Computed values

| Crystal | Symmetry | System | lab value | Functional | Remark | Calculated band gap Eg [eV] |
|---|---|---|---|---|---|---|
| orthorhombic Hf2TaGe6(001) slab | C222 | film thickness 20.7 Å | - | HSE03 | - | 0.00 |
| Ti2SnN | - | (11-20)-oriented slab, ≈8-Å-thick layer with the outermost Sn substituted by Pb, indices in the ordered crystal's lattice basis | - | HSE06 | - | 0.00 |
| ilmenite-type ZnSiO3 | R-3 | (11-20) surface, 4.8 Å film | - | optB88-vdW | - | 2.92 |
| tetragonal V5S4(101) slab | I4/m | film thickness 8.8 Å | - | HSE06 | - | 0.00 |
| tetragonal Hf2Pt2AlSb | I-42d | - | - | PBE0 | - | 2.00 |
| orthorhombic In3GaAs4 | Amm2 | - | In0.75Ga0.25As (alloy, F-43m): band gap 0.57 eV (12 K, band-to-band photoluminescence peak) | HISS+SOC | - | 0.89 |
| orthorhombic LaAuS2 | Pmma | - | - | HSE06 | - | 0.71 |
| BaMgBiF | P4/nmm | (100) surface, 13.9 Å film | bulk BaMgBiF (LaOAgS-type (1111) tetragonal, P4/nmm): band gap 0.9 eV (powder, diffuse reflectance) | LDA | - | 0.79 |
| rhombohedral BiI3 | - | - | band gap 1.67 eV | HSE06+D3(BJ) | - | 3.03 |
| orthorhombic BaRhIrSn2 | F222 | - | - | PBEsol | doubtful: it relaxed to a cell whose proportions differ from the given one's by over 8% | 0.00 |
| MgV2O2F8 | C2/m | sheet, 3 layers | - | r²SCAN+D3(BJ) | - | 3.80 |
| monoclinic FeCo4Ni8(001) slab | C2/m | film thickness 10.1 Å | - | HISS | - | 0.00 |